Computed values

CHGNet 0.3.0 (machine-learned potential) predicts that cubic LaMnO3 has a V/N of 12.3 Å³ per atom. Experiment gives LaMnO3 (Pnma) a volume of 12.24 Å³/atom (298 K, diffraction).
DFT-LDA gives trigonal C3Ge2Si4Sn in P3m1 a V/N of 14.2 Å³ per atom.
MACE-MPA-0 (machine-learned potential) predicts that cubic AgBiBr6Cs2 has a V/N of 38.3 Å³ per atom.
DFT (PBE) gives orthorhombic O6Pb2SnZr in Pmm2 (+1% biaxial strain in the (001) plane, other dimensions held) a computed minimum direct band gap of 2.087 eV.
DFT (PBE) gives Ba3HfTi2O9 in Pmm2 (-2.4% biaxial strain in the (100) plane) a ΔE vs. the undeformed cell of 14.75 meV/atom and a direction-averaged in-plane stress σip (positive for tension) of -7.290 GPa.
MACE-MPA-0 (machine-learned potential) predicts that cubic MoNiTaW in F-43m has an arithmetic mean of the Voigt and Reuss shear moduli of 43.16 GPa, an E_Hill of 122.5 GPa, a C11 of 276.2 GPa, a C12 of 241.5 GPa, a C44 of 78.04 GPa and a polycrystalline Poisson's ratio ν (Hill average) of 0.419.
DFT (PBEsol) predicts that rhombohedral AgHO6P2 in R32 has a V/N of 7.9 Å³ per atom.
MACE-MPA-0 (machine-learned potential) gives monoclinic CdMgO4Zn2 in Pm an arithmetic mean of the Voigt and Reuss shear moduli of 27.20 GPa and an E_Hill of 74.73 GPa.
PET-OMat-S (machine-learned potential) gives TiTaMo in Imma a V/N of 17.0 Å³ per atom.
HSE06@PBE predicts that cubic LiO6Pb2Re in Fm-3m has a computed bandgap energy of 2.46 eV.
DFT (PBEsol) gives rhombohedral S2TlY in R-3m a mass per unit volume of 5.925 g/cc, a mean NN distance of 2.839 Å, a length of lattice vector a of 3.961 Å, a lattice constant c of 22.11 Å and an average distance from the Y site to its 6 nearest neighbors of 2.728 Å. Experimentally, it has a = 4.04, c = 22.47 Å (alpha-NaFeO2 type).
DFT (PBEsol) predicts that Ag2BaMgP2O8 in P-3m1 (remark: doubtful) has a mean first-shell distance at the Ag site of 2.388 Å.
DFT (PBEsol) predicts that hexagonal Ba3S2Se in P-6m2 has a K0 of 43 GPa.
r2SCAN meta-GGA gives cubic PbSe in Fm-3m (on the lattice of SnSe) a K0 of 72 GPa. As measured, PbSe (rock salt, Fm-3m) has a bulk modulus of 47.9 GPa (298 K, high-pressure neutron powder diffraction).
MS2 gives hcp Ir in P63/mmc a V/N of 14.0 Å³ per atom. Experimentally, Ir (Fm-3m) has a volume of 14.15 Å³/atom (diffraction).
SevenNet-0 (machine-learned potential) gives trigonal In2O3 in P-3m1 a relative energy E_rel (reference: Ia-3 structure) of 154.3 meV/atom.
r2SCAN+D3(BJ) gives GaAlBN3 in P63mc a harmonic mean of the directional hole effective masses of 0.518 m₀.
DFT (PBEsol) predicts that cubic AlLi2Rh in F-43m (+1.2% uniaxial strain along [110]) has a V/N of 13.1 Å³ per atom. When unstrained AlLi2Rh (F-43m) is measured, the volume is 13.57 Å³/atom (diffraction).
DFT (PBE) gives B2 AlCo in Pm-3m a V/N of 11.6 Å³ per atom.
PET-OMAD-S (machine-learned potential) gives tetragonal CdCl3Mg2Sb in P4/mmm an enthalpy of formation of -1.03 eV/atom.
DFT (PBE) gives tetragonal AuCa2InO4 in P4/mmm a mass per unit volume of 6.435 g/cc, a mean NN distance of 2.267 Å, a length of lattice vector a of 4.287 Å, a lattice constant c of 6.401 Å and an average distance from the In site to its 4 nearest neighbors of 2.144 Å.
DFT (PBEsol) gives rhombohedral C5Hf2Ti2W in R3m (+2.25% uniaxial strain along [1-100]) a V/N of 11.0 Å³ per atom.
WC gives monoclinic LuO8Ta2Y in C2 a computed bandgap energy of 3.97 eV.
MACE-MPA-0 (machine-learned potential) predicts that hexagonal MoN2Ta in P-6m2 has a K0 of 380 GPa.
PBE+D3(BJ) gives hexagonal AlBNSb in P-6m2 an arithmetic mean of the Voigt and Reuss shear moduli of 31.58 GPa, an E_Hill of 82.40 GPa, a C11 of 307.3 GPa, a C12 of 134.5 GPa, a C13 of 7.95 GPa and a C33 of 38.37 GPa.
DFT (PBE) gives YInAlN3 in I4mm (at 10 GPa) a computed bandgap energy of 1.00 eV.
DFT (PBEsol) gives TaNO in C2/m (+0.8% uniaxial strain along [100]) a computed bandgap energy of 2.23 eV. In experiments on unstrained TaNO (C2/m), the band gap is 2.03 eV (powder, optical).
r2SCAN meta-GGA predicts that cubic Cu2NbNi in F-43m has a V/N of 12.8 Å³ per atom.
MACE-MPA-0 (machine-learned potential) gives rhombohedral AlGaO3 in R3c (+1.6% biaxial strain in the (0001) plane) a V/N of 9.5 Å³ per atom.
DFT-LDA gives hexagonal-diamond Ge (-2.4% biaxial strain in the (0001) plane) a V/N of 20.9 Å³ per atom. When unstrained Ge (Fd-3m) is measured, the volume is 22.63 Å³/atom (298 K, diffraction).
SevenNet-0 (machine-learned potential) gives orthorhombic O4PV in Cmmm (remark: not the ground state) a V/N of 9.2 Å³ per atom. When O4PV (Cmcm) is measured, the volume is 10.65 Å³/atom (diffraction).
SevenNet-l3i5 (machine-learned potential) predicts that tetragonal Al2BaO6Sn in I-42m has a V/N of 11.3 Å³ per atom.